Simulation summary

## Cs2Na2HfSe4 (C222)
PET-OMat-S (machine-learned potential) results
remark: without LO-TO splitting
highest-frequency Γ mode without LO–TO splitting: 244 cm-1

## Fe10CoPd (C2/m), +1% uniaxial strain along [010]
DFT (PBEsol) results
net magnetization: 2.26 μB/atom

## Ga3AlN3P (Imm2), Cm order with 42% unlike pairs
HSE06 hybrid DFT results
remark: doubtful: it includes the strain energy of another functional's geometry
relative energy vs. R3m ordering: 24.81 meV/atom

## WRh2Ga (I4/mmm)
MACE-MPA-0 (machine-learned potential) results
remark: without LO-TO splitting
highest-frequency Γ mode without LO–TO splitting: 205 cm-1

## Co4Si (I4/m), spins alternating (001) planes
MVS results
near-Fermi-level density of states (DOS, window half-width ≈ 0.4 eV): 1.597 states/eV per atom
largest on-site spin moment: 0.875 Bohr magnetons

## Ce2CN2O2 (P-3m1)
PBEsol+SOC results
net magnetization: 0.27 μB/atom

## MgZr4N5 (I4/m)
PET-OMat-S (machine-learned potential) results
ΔHf: -1.68 eV per atom

## Ti2InN (P63/mmc)
HSE06 hybrid DFT results
calculated energy gap: 0.00 eV
experiment: band gap = 0 eV (Cr2AlC type, a metal, no gap)

## YAgSi (P-62m)
rev-vdW-DF2 results
near-Fermi-level density of states (DOS, window half-width ≈ 0.2 eV): 0.156 states/eV per atom

## AlAsSiS (P3m1), -1% biaxial strain in the (0001) plane
HSE06+D3 results
calculated lowest direct bandgap: 2.903 eV
hole effective mass (harmonic mean over directions): 0.560 m_0
median optical excitation energy: 5.916 eV
E_strained − E_unstrained: 2.274 meV/atom
average in-plane stress (tensile positive): -1.604 GPa

## MoCo4Al5 (P4/mmm), -2.4% biaxial strain in the (001) plane
r²SCAN+SOC results
V/N: 11.9 A^3/atom

## Tm3PbB (Pm-3m)
PET-OMat-S (machine-learned potential) results
lowest zone-centre optic mode frequency (negative when imaginary): 70.27 cm-1

## La2Ru3CoPb4 (P-4m2)
HSE12s results
calculated energy gap: 0.00 eV

## P (R-3m), at 4 GPa
SCAN+rVV10 results
electron effective mass m*: 0.26 m_0
experiment: P (black phosphorus, Cmce) at ambient pressure: electron mass = 0.38 m_e (single crystal, cyclotron mass, field perpendicular to ab plane, 10.4 meV, cyclotron resonance)

## Hf2TiRu (P4/mmm)
DFT (PBEsol) results
compression modulus: 147 GPa

## Co2Ag (I4/mmm)
RPA@PBEsol results
remark: doubtful: it includes the strain energy of another functional's geometry
ΔHf: 0.25 eV per atom

## Ga8Se5S3 (P3m1)
rev-vdW-DF2 results
V/N: 23.7 A^3/atom

## orthorhombic PbO, -0.8% uniaxial strain along [001]
HSE06+D3 results
calculated energy gap: 3.07 eV
experiment: unstrained PbO (massicot (β), Pbcm): band gap = 2.8 eV (approximate value)

## C4H2N2O4 (P2_1/c), at 4.5 GPa
SevenNet-0+D3(BJ) (machine-learned potential) results
V/N: 8.7 A^3/atom
experiment: C4H2N2O4 (P21/c) at ambient pressure: volume = 10.12 Å³/atom (293 K, diffraction)

## GdCuSTe (R-3m), -1% uniaxial strain along [0001]
PET-OMat-S (machine-learned potential) results
V/N: 24.1 A^3/atom

## MgGeSbAs (Ama2), C2 order with 58% unlike pairs
OFR2 results
near-Fermi-level density of states (DOS, window half-width ≈ 0.4 eV): 0.270 states/eV per atom

## Hf2NbGa2 (P4/mbm)
HSE06 hybrid DFT results
lowest zone-centre optic mode frequency (negative when imaginary): 77.60 cm-1

## Fe6C3N2 (R-3m), on the lattice of Al6C3N2
DFT (PBEsol) results
remark: doubtful
net magnetization: 0.43 μB/atom

## Ta5Ni (P4/mmm)
EAM (force field) results
compression modulus: 168 GPa